DFT results

At the rSCAN level, antifluorite Li$_{2}$Te shows a volume of 23.2 A^3/atom. Measurements on it find a volume of 22.93 Å³/atom (diffraction).